Simulation summary

Mn7PtN2 [#123] by DFT (r2SCAN) => formation energy -0.48 eV per atom
YNiIr2Si2 [Imma] by DFT (r2SCAN) => formation energy -0.97 eV per atom
Sr2GaTaO6 [#124] by DFT (r2SCAN) => formation energy -3.02 eV per atom
Ta8Al [#139] by r²SCAN+D4 => formation energy -0.05 eV per atom
Be2PbSiAs4 [I-4] by DFT (r2SCAN) => formation energy -0.18 eV per atom
Sc5SnTe5 [C2/m] by r²SCAN+rVV10 => formation energy -1.30 eV per atom
InSiS3 [R-3] by HSE06+D3 => formation energy -0.71 eV per atom
Sr4PdO6 [#167] by DFT (r2SCAN) => formation energy -2.45 eV per atom
VRh2 [#63] by DFT (r2SCAN) => formation energy -0.36 eV per atom
Mg2Ti3O8 [#186] by r²SCAN+U => formation energy -3.22 eV per atom
Mg2Hg [#62] by DFT (PBEsol) => formation energy -0.27 eV per atom [experimental value: Mg2Hg (phase not stated): formation enthalpy -79.9 kJ/mol (298 K, Knudsen effusion mass spectrometry)]
Hf5C4N [#12] by DFT (r2SCAN) => formation energy -1.30 eV per atom
ordered Cd0.5Zn0.5Te [#122] by r²SCAN+rVV10 => formation energy -0.52 eV per atom
ScCrO3 [#161] by DFT (r2SCAN) => formation energy -3.11 eV per atom
Li2NiW2O8 [#2] by r²SCAN+U => formation energy -2.18 eV per atom
Bi4GeTe7 [#164] by HSE06+D3 => formation energy -0.23 eV per atom [experimental value: formation enthalpy -191 kJ/mol (quantitative DTA)]
BaSrBiInO6 [#216] by r²SCAN+rVV10 => formation energy -2.18 eV per atom
Ca2CoTaO6 [#11] by r²SCAN+U => formation energy -2.85 eV per atom
Y3ScS6 [#146] by DFT (r2SCAN) => formation energy -2.32 eV per atom
LaCuO2 [#156] by DFT (r2SCAN) => formation energy -2.21 eV per atom
Rb2Zn5Sb4 [#63] by r²SCAN+rVV10 => formation energy -0.30 eV per atom
Ag2GaBTe4 [#82] by hybrid DFT (HSE06) => formation energy -0.15 eV per atom
TiWN2 [P4/mmm] by DFT (r2SCAN) => formation energy -0.90 eV per atom
Y3Te4 [#12] by r²SCAN+rVV10 => formation energy -1.64 eV per atom
SrAlSi [P-6m2] by DFT (PBEsol) => formation energy -0.42 eV per atom
Ba3ZnTa2O9 [#164] by r²SCANh => formation energy -3.12 eV per atom
Na2Ba3Pd [Cmmm] by DFT (r2SCAN) => formation energy -0.23 eV per atom
PtGe2 [Pnnm] by DFT (r2SCAN) => formation energy -0.33 eV per atom
GaNb3O9 [#51] by DFT (r2SCAN) => formation energy -2.64 eV per atom
CaAlGe2 [#164] by DFT (r2SCAN) => formation energy -0.50 eV per atom
Sc3Hf2N4 [#12] by DFT (r2SCAN) => formation energy -1.88 eV per atom
Bi4Sb3Te [#6] by r²SCAN+rVV10 => formation energy -0.01 eV per atom